Calculations on CuH3Zn in Pm-3m (at 12 gigapascals) with PET-OMat-S (machine-learned potential) yield a volume per atom of 7.6 A^3/atom. With rev-vdW-DF2, we obtain for Ge2SSe in Pmn21 a volume per atom of 22.3 A^3/atom. With DFT-PBEsol, we obtain for AsB3Sb2 in Imm2 (-0.75% biaxial strain parallel to (001)) a volume per atom of 16.2 A^3/atom. Calculations on HfNi6V in P-6m2 with DFT-PBEsol yield a volume per atom of 11.6 A^3/atom. Calculations on GaSb-I with DFT-r2SCAN yield a volume per atom of 28.8 A^3/atom. Calculations on AlAs2B in P-6m2 with PBE+D3(BJ) yield a volume per atom of 18.7 A^3/atom. Calculations on Hg2SSe in P3m1 (-1.2% biaxial strain parallel to (0001)) with Stillinger-Weber (force field) yield a volume per atom of 26.2 A^3/atom. With PBE+rVV10L, we obtain for Cu in Fm-3m a volume per atom of 11.8 A^3/atom. When it is measured, the volume is 11.81 Å³/atom (diffraction). Calculations on HfO8Zr3 in P-4m2 (uniaxial strain ε = -3% along [110]) with PET-MAD-S 1.6 (machine-learned potential) yield a volume per atom of 11.1 A^3/atom. Calculations on Ag3KSe2 in C2/m (+2.4% biaxial strain parallel to (010)) with PET-MAD-S 1.6 (machine-learned potential) yield a volume per atom of 25.0 A^3/atom. When unstrained Ag3KSe2 (C2/m) is measured, the volume is 23.98 Å³/atom (diffraction). With DFT-PBE, we obtain for Co3Li2NiO8 in R3m a volume per atom of 9.4 A^3/atom. With PET-OMat-S (machine-learned potential), we obtain for FeNi7 in C2/m a volume per atom of 10.9 A^3/atom. With DFT-PBE, we obtain for OPbSe in P213 a volume per atom of 20.7 A^3/atom. Calculations on Pb3S2Se in P3m1 with PET-OMat-S (machine-learned potential) (remark: doubtful: it relaxed to a cell whose proportions differ from the given one's by over 8%) yield a volume per atom of 36.8 A^3/atom. With DFT-PBEsol, we obtain for As2Ga3Sb in Imm2 (-1.5% biaxial strain parallel to (001)) a volume per atom of 24.1 A^3/atom. Calculations on O4TiV in Pmn21 (+1% biaxial strain parallel to (001)) with MACE-MPA-0 (machine-learned potential) yield a volume per atom of 10.6 A^3/atom. Calculations on Ce2HfO6 in Immm (uniaxial strain ε = +3% along [100]) with PET-OMat-S (machine-learned potential) yield a volume per atom of 12.8 A^3/atom. With DFT-PBE, we obtain for thortveitite-type In2Ge2O7 in C2/m (-0.8% uniaxial strain along [100]) a volume per atom of 13.4 A^3/atom. In experiments on unstrained In2Ge2O7 (C2/m), the volume is 12.73 Å³/atom (300 K, diffraction). With DFT-PBE, we obtain for L21 Fe2MnSi (remark: not the ground state) a volume per atom of 10.9 A^3/atom. As measured, Fe2MnSi (Fm-3m) has a volume of 10.92 Å³/atom (diffraction). Calculations on C2Co6MgTi in P4/mmm (uniaxial strain ε = +2% along [100]) with MACE-MPA-0 (machine-learned potential) yield a volume per atom of 10.7 A^3/atom. Calculations on AgSn3 in P-6m2 with DFT (LDA) yield a volume per atom of 23.1 A^3/atom. With DFT-r2SCAN, we obtain for GeHfO4 in R-3m a volume per atom of 25.1 A^3/atom. When GeHfO4 (I41/a) is measured, the volume is 10.34 Å³/atom (diffraction). With MACE-MPA-0 (machine-learned potential), we obtain for spinel Ni2O4Zn (+2.4% biaxial strain parallel to (111)) a volume per atom of 10.5 A^3/atom. With DFT-PBE, we obtain for HfNiPZr in P21/m a volume per atom of 16.5 A^3/atom. With DFT-r2SCAN, we obtain for wurtzite BN (+3% biaxial strain parallel to (0001)) a volume per atom of 6.2 A^3/atom. Experimentally, unstrained BN (F-43m) has a volume of 5.91 Å³/atom (diffraction). Calculations on AuInSn2 in P4mm (+0.5% biaxial strain parallel to (001)) with DFT-PBEsol yield a volume per atom of 23.3 A^3/atom. Calculations on O3Re in P6322 (+3% biaxial strain parallel to (0001)) with DFT-PBEsol yield a volume per atom of 11.7 A^3/atom. As measured, unstrained O3Re (Pm-3m) has a volume of 13.02 Å³/atom (diffraction). Calculations on C3NbTa2 in I4/mmm with PET-OMat-S (machine-learned potential) yield a volume per atom of 11.3 A^3/atom. Calculations on KLiO6Ta2 in R32 with MACE-MPA-0 (machine-learned potential) yield a volume per atom of 12.4 A^3/atom. Calculations on Ge2InSb3Se8 in C222 with MACE-MPA-0 (machine-learned potential) yield a volume per atom of 26.3 A^3/atom. Calculations on InLiSe2 in P-4m2 with MACE-MPA-0+D3(BJ) (machine-learned potential) yield a volume per atom of 25.4 A^3/atom. With DFT-PBEsol, we obtain for Mo2N3W in P-3m1 (+1% biaxial strain parallel to (0001)) a volume per atom of 10.0 A^3/atom.